Crystal & Symmetry & System & Functional & Remark & Result & lab value \\
\hline
TaAlB & Cmcm & - & PET-OMAD-S (machine-learned potential) & - & cell volume per atom 12.3 A^3/atom & - \\
Pt$_{2}$Pd$_{3}$Cu(110) surface & P4/mmm & t$_{film}$ = 3.9 Å & HSEsol & doubtful: it includes the strain energy of another functional's geometry & surface energy γ 2.00 J m⁻² & - \\
Zr2PtSi2Ge & Pmn21 & (100) surface, 8.1 Å film & HSEsol & - & calculated bandgap 0.00 eV & - \\
alpha-MoO3 & Pnma & Ge substituting for O (site 1 of 3), 8.33% Ge & DD-r2SCANH & doubtful & calculated largest eigenvalue gap in the neighborhood of the Fermi level 1.294 eV; total spin moment m$_{s}$ of the cell 0.125 μB; maximum spin magnetic moment on a single atom 0.111 μB & undoped MoO3 (Pnma): band gap 2.8 eV (powder, diffuse reflectance) \\